Simulation summary

formula; space group; case; functional; cell volume per atom [Å3/atom]; observed
Ti2Rh; I4/mmm; at 10 GPa; r²SCAN+SOC; 14.4; -
Ge₆SSeTe₄; P-3m1, trigonal; -; PBEsol; 23.9; -
ZrIr₆Al; P4/mmm, tetragonal; -2% uniaxial strain parallel to [001]; r²SCAN+SOC; 14.7; -
CuAl2-type dimolybdenum boride; -; -; r2SCAN; 12.2; volume = 12.15 Å³/atom (diffraction)
Ge2TeSe6; C2/m; -; r²SCAN+rVV10; 24.6; -
Na2H2Te; C2/c; -; PBEsol; 19.5; -
La₂Au₂CuPt₃; Cm, monoclinic; -; PET-OMat-S (machine-learned potential); 20.8; -
InB₇P₆As₂; P3m1, trigonal; (0001) biaxial strain, ε = -1.6%; GFN1-xTB (tight binding); 13.0; -
Pt10CuNi; P2/m; -; EAM (force field); 14.7; -
BaCaTiSe₄; P2₁/m, monoclinic; -; r2SCAN; 29.6; -
TaNbO4; Pmn21; at 20 GPa; r2SCAN; 10.8; -
ordered Si₀.₅Sn₀.₅; P6₃mc, hexagonal; -; GFN1-xTB (tight binding); 27.5; -